First-principles data

Compound  Space group  System  Theory  Remark  Result  expt.
hexagonal tantalum tungsten nitride (Ta$_2$WN$_3$)  P$\bar{6}$m2  -  GGA-PBEsol  -  volume 10.4 Å³/atom  -
trigonal niobium carbide (Nb$_2$C)  P$\bar{3}$m1  -  SevenNet-0 (machine-learned potential)  -  bulk modulus 212 GPa  -
B2 MgAg  -  -  GGA-PBEsol  -  density of states within about 0.2 eV of the Fermi level 0.275 states/eV per atom; mean Fermi velocity 13.25 10⁵ m/s; Drude plasma energy (mean over directions) 8.523 eV; resistivity times mean free path, ρλ (mean over directions) 9.055 10⁻¹⁶ Ω m²  -
aluminum arsenide (AlAs)  -  in the AlP lattice  GGA-PBEsol  without LO-TO splitting  highest zone-center phonon 404 cm-1  unstrained AlAs (zinc blende, F-43m): highest zone-centre phonon 363 cm⁻¹ (Raman)
hexagonal strontium cadmium germanide (SrCdGe)  P$\bar{6}$m2  -  PET-OMat-S (machine-learned potential)  -  bulk modulus 39 GPa  -
rhombohedral CoAl intermetallic  R$\bar{3}$m  -  revTPSS  -  calculated band gap 0.00 eV  CoAl (Pm-3m): band gap 0 eV (metallic, no gap)
SrP  P-62m  -  GGA-PBEsol  -  shear modulus (Hill average) 28.28 GPa; Young's modulus (Hill average) 71.10 GPa; elastic constant C11 84.45 GPa; elastic constant C12 34.65 GPa; elastic constant C13 29.70 GPa  -
orthorhombic BN  Fmm2  -3% isotropic strain within the (010) plane  rev-vdW-DF2  -  longest distance from B to its first shell of neighbours 1.407 Å; strain normal to the (010) plane -0.298 %  -
cubic perovskite CsCdF3  Pm-3m  +1% biaxial strain in the (001) plane  rSCAN  -  energy relative to the unstrained cell 0.854 meV/atom; mean in-plane stress, positive in tension 1.250 GPa  -
cubic cobalt phosphide (Co$_2$P)  Fm$\bar{3}$m  in the Ir$_2$P lattice  GGA-PBE  -  calculated band gap 0.00 eV  -
indium phosphide (InP)  -  +2% equibiaxial strain in (111), other strain components zero  LDA  doubtful: the gap is so narrow that the bands may be inverted  electron effective mass 0.02 m_e  unstrained InP (cubic, F-43m): electron mass 0.08 m_e
chalcopyrite GaAlAs2  I-42d  -  GGA-PBEsol  -  formation energy -0.37 eV/atom  -
monoclinic copper aluminum rhodium oxide (Cu$_3$AlRh$_2$O$_6$)  C2/m  -  PET-OMAD-S (machine-learned potential)  -  volume 11.0 Å³/atom  -
tetragonal InAl$_2$NAs$_2$  I$\bar{4}$m2  -  GGA-PBE  -  elastic constant C44 41.45 GPa; Poisson's ratio (Hill average) 0.303; Vickers hardness (empirical estimate) 5.456 GPa; longitudinal speed of sound in a polycrystal 5.222 km/s; transverse speed of sound in a polycrystal 2.777 km/s; elastic Debye temperature 342.3 K  -
tiemannite (HgSe)  -  -  GGA-PBEsol  -  volume 28.9 Å³/atom  volume 28.07 Å³/atom (diffraction)
MoSiC2  P-4m2  -  MACE-MPA-0 (machine-learned potential)  -  elastic constant C44 58.03 GPa; Poisson's ratio (Hill average) 0.305; longitudinal speed of sound in a polycrystal 6.790 km/s; transverse speed of sound in a polycrystal 3.597 km/s; elastic Debye temperature 529.5 K  -